trigonal Ga1 In1 Sb2 [P3m1]
functional: PET-OMat-S+D3(BJ) (machine-learned potential)
heat of formation: 0.0 eV per atom

trigonal Al2 C4 Hf3 W3 [P-3m1]
functional: LDA
remark: doubtful: it includes the strain energy of another functional's geometry
heat of formation: -0.5 eV per atom

orthorhombic Ga2 In2 Se3 Te1 [Fmm2]
functional: r²SCAN+D3(BJ)
remark: doubtful: it includes the strain energy of another functional's geometry
heat of formation: -0.5 eV per atom

orthorhombic Na5 O4 V1 [Pmmn]
functional: PBE+U
heat of formation: -1.8 eV per atom

trigonal Si1 Sn1 [P3m1]
functional: LDA
heat of formation: 0.2 eV per atom

monoclinic Al1 In7 N6 Sb2 [Pm]
functional: r2SCAN
heat of formation: 0.0 eV per atom

rhombohedral Ga1 In1 Sc2 Se6 [R3]
functional: LDA
remark: doubtful: it includes the strain energy of another functional's geometry
heat of formation: -1.0 eV per atom

BiScO3 [Pmm2]
functional: PBE
heat of formation: -2.2 eV per atom

GaAlN2 [P2/m]
functional: PBE
remark: doubtful: it includes the strain energy of another functional's geometry
heat of formation: -0.1 eV per atom

SiZrO4 [P-4m2]
functional: SevenNet-0 (machine-learned potential)
heat of formation: -2.5 eV per atom
measured: SiZrO4 (I41/amd): formation enthalpy = -2034 kJ/mol, or -3.514 eV per atom

tetragonal Cu1 Mg1 O4 Pb2 [P4/mmm]
functional: LDA
heat of formation: -1.0 eV per atom

K2NiF4-type Sr2MoO4
functional: PBEsol
heat of formation: -2.6 eV per atom

orthorhombic Al1 Ga1 Ta2 [Pmmm]
functional: PBE
remark: doubtful: it includes the strain energy of another functional's geometry
heat of formation: -0.2 eV per atom

orthorhombic O2 Si1 [Pna2_1]
functional: PBEsol
remark: doubtful: it includes the strain energy of another functional's geometry
heat of formation: -2.9 eV per atom
measured: O2 Si1 (phase not stated): formation enthalpy = -217.7 kcal/mol, or -3.147 eV/atom (298 K, crystalline)

rhombohedral Hg1 K4 P2 [R-3m]
functional: r2SCAN
remark: doubtful: it includes the strain energy of another functional's geometry
heat of formation: -0.5 eV per atom

orthorhombic Al3 Ga1 [Cmmm]
functional: WC
heat of formation: 0.0 eV per atom

trigonal Ga1 Li1 S2 [P3m1]
functional: MACE-MPA-0 (machine-learned potential)
heat of formation: -0.9 eV per atom

CrGa2B2 [Imm2]
functional: PBE
heat of formation: 0.2 eV per atom

MgCd4Se3Te2 [R3m]
functional: PBEsol
heat of formation: -0.6 eV per atom

AlB3N4 [Imm2]
functional: MACE-MPA-0 (machine-learned potential)
remark: doubtful: it includes the strain energy of another functional's geometry
heat of formation: -0.9 eV per atom

trigonal Mg1 S3 Te1 Zn3 [P3m1]
functional: PBE+D3(BJ)
remark: doubtful: it includes the strain energy of another functional's geometry
heat of formation: -0.8 eV per atom

cubic perovskite PbSnO3
functional: r2SCAN
heat of formation: -1.6 eV per atom

trigonal C1 Sn3 [P3m1]
functional: LDA
heat of formation: 0.6 eV per atom

LaScAl2O6 [R32]
functional: LDA
remark: doubtful: it includes the strain energy of another functional's geometry
heat of formation: -3.5 eV per atom